Simulation summary

[PET-OMAD-S+D3(BJ) (machine-learned potential)] 1T-HfS2 (P-3m1), at 2 GPa (remark: without LO-TO splitting): top optical phonon = 346 cm⁻¹ [lab value: HfS2 (P-3m1) at ambient pressure: highest zone-centre phonon 338 cm⁻¹ (Raman at room temperature)]
[DFT-PBEsol] AgCuIr2 (P4/mmm, No. 123) (remark: without LO-TO splitting): top optical phonon = 245 cm⁻¹
[MACE-MPA-0 (machine-learned potential)] AgBiOTe (P4/nmm, No. 129) (remark: without LO-TO splitting): top optical phonon = 357 cm⁻¹
[PET-OMAD-S (machine-learned potential)] CPb4Si3 (P3m1, No. 156) (remark: without LO-TO splitting): top optical phonon = 436 cm⁻¹
[DFT-PBEsol] CN3Nb4 (P2/m, No. 10) (remark: without LO-TO splitting): top optical phonon = 731 cm⁻¹
[DFT (r2SCAN)] CuGe3NiO8 (Cm, No. 8), (100) biaxial strain, ε_∥ = -2.25%, ε_⊥ = 0 (remark: without LO-TO splitting): top optical phonon = 781 cm⁻¹
[DFT-PBEsol] MoNi2Pt2 (C2/m, No. 12) (remark: without LO-TO splitting): top optical phonon = 224 cm⁻¹
[hybrid DFT (HSE06)] InP, +1% equibiaxial strain in (110) (remark: without LO-TO splitting): top optical phonon = 297 cm⁻¹ [lab value: InP (F-43m): highest zone-centre phonon 304 cm⁻¹ (at room temperature, by Raman scattering, on a single crystal)]
[DFT (r2SCAN)] I6LaNa2Tl (R3, No. 146), 3 GPa (remark: without LO-TO splitting): top optical phonon = 186 cm⁻¹
[DFT-PBEsol] Mg2BN2Cl (C2/c) (remark: without LO-TO splitting): top optical phonon = 1737 cm⁻¹
[SevenNet-0 (machine-learned potential)] AsBaSb (P21/m, No. 11) (remark: without LO-TO splitting): top optical phonon = 164 cm⁻¹
[DFT-PBEsol] ordered Ga0.5Al0.5N (P3m1, No. 156) (remark: without LO-TO splitting): top optical phonon = 700 cm⁻¹
[HSE06+D3(BJ)] Cu2S4V (P-42m, No. 111), +2.4% equibiaxial strain in (001) (remark: without LO-TO splitting): top optical phonon = 475 cm⁻¹
[DFT (r2SCAN)] D022 MoNi3 (I4/mmm) (remark: without LO-TO splitting): top optical phonon = 262 cm⁻¹
[PET-OMAD-S (machine-learned potential)] TaMo3CN (Imm2) (remark: without LO-TO splitting): top optical phonon = 683 cm⁻¹
[DFT (r2SCAN)] AlPtSn (F-43m, No. 216) (remark: without LO-TO splitting): top optical phonon = 221 cm⁻¹